First-principles data

| Crystal | Case | Functional | Result | lab value |
|---|---|---|---|---|
| rocksalt thallium bromide | - | GGA-PBEsol | unit-cell parameter a 6.559 angstrom; density ρ 6.691 g/cm3; mean nearest-neighbor separation 3.280 angstrom; minimum interatomic distance 3.280 angstrom | TlBr (Fm-3m): a = 6.56 Å (film); TlBr (Pm-3m): density 7.54 g/cm³ (single crystal, 240 K) |
| HfTe2 | sheet | GGA-PBEsol | unit-cell parameter a 3.866 angstrom; geometric thickness (center to center of the outermost atoms) 3.571 angstrom | - |